Calculated properties

HfZrC2 in P4/mmm, -0.5% uniaxial strain along [001]; DFT (LDA); computed band-gap energy 0.00 eV
ordered InSe0.75S0.25 in R3m, -0.8% biaxial strain parallel to (0001); PBE+D3; computed band-gap energy 0.35 eV
CaMg2Bi2 in P-3m1; GW (G0W0 from PBE); computed band-gap energy 1.05 eV
TaHf2V2N5 in R3m, pressurized to 4 GPa; DFT-PBE; computed band-gap energy 0.00 eV
GdAgS2 in R3m, under biaxial strain of -3.6% in the (0001) plane, other dimensions fixed; DFT-PBE (remark: doubtful: the gap is so narrow that the bands may be crossed or inverted); computed band-gap energy 0.07 eV
ordered In0.5GaAl0.5O3 in Cm; DFT-r2SCAN; computed band-gap energy 3.03 eV
magnesium cobaltite in Pmmn; DFT (LDA); computed band-gap energy 0.47 eV
ordered GaP0.25As0.75 in P3m1, pressurized to 3 GPa; GW (G0W0 from PBE); computed band-gap energy 1.34 eV [experiment: GaP0.25As0.75 (alloy, F-43m): band gap 1.72 eV (film, photoluminescence)]
Zr3Si3N8 in R3, +1% uniaxial strain along [0001]; PBE0@PBE; computed band-gap energy 4.47 eV
ZnCdSn2O6 in R3, at 10 GPa; HSE06@PBE; computed band-gap energy 3.24 eV
In3GaN3As in P3m1, under biaxial strain of +2% in the (11-20) plane, other dimensions fixed; WC; computed band-gap energy 0.00 eV
ordered SnS0.5Se0.25Te0.25 in Cmmm; LAK; computed band-gap energy 0.00 eV
Ge3TiO8 in P2/m, at the lattice parameters of Ge3HfO8; GW (G0W0 from PBE); computed band-gap energy 2.75 eV
Ti3P-type Ta3Si, uniaxial strain ∥ [001]: -0.8%; DFT-PBEsol; computed band-gap energy 0.00 eV [experiment: unstrained Ta3Si (A15, Pm-3n): band gap 0 eV (a metal, no gap)]
SiSeI2 in C2/m, on the lattice of SiSeBr2; DFT (LDA); computed band-gap energy 0.00 eV
ordered Si0.5Ge0.5 in P3m1; r²SCAN+rVV10; computed band-gap energy 0.62 eV [experiment: Si0.5Ge0.5 (alloy, amorphous): optical gap 1.45 eV (film, hydrogenated a-Si,Ge:H, about 50 at.% Ge, glow discharge, Tauc plot)]
ZrPtS4 in P2/m, uniaxial strain ∥ [010]: -1.5%; GW (G0W0 from PBE); computed band-gap energy 1.24 eV
vacancy-ordered double perovskite rubidium hexabromoplatinate; HSE06@PBE; computed band-gap energy 2.29 eV
ordered Mg0.5Cd0.5Te in P-4m2; HSE06@PBE; computed band-gap energy 2.10 eV
SnPbSi6 in P-42m, at the lattice parameters of SnGeSi6; r²SCANh (remark: doubtful: the run may have ended in a false, metastable or unconverged electronic or spin state); computed band-gap energy 0.00 eV
tetragonal barium titanate in P4mm, pressurized to 4 GPa; DFT-PBEsol; computed band-gap energy 1.85 eV [experiment: BaTiO3 (P4mm): band gap 3.1 eV (undoped, approximate)]
ordered CdS0.2Se0.8 in R3m; DFT-PBEsol; computed band-gap energy 0.50 eV
HfZrTiSiO8 in I-4m2, +2% biaxial strain parallel to (110); GW (G0W0 from PBE); computed band-gap energy 5.67 eV
ordered PbS0.5Se0.25Te0.25 in Pm, under biaxial strain of +2.25% in the (100) plane, other dimensions fixed; LDA (VWN); computed band-gap energy 0.32 eV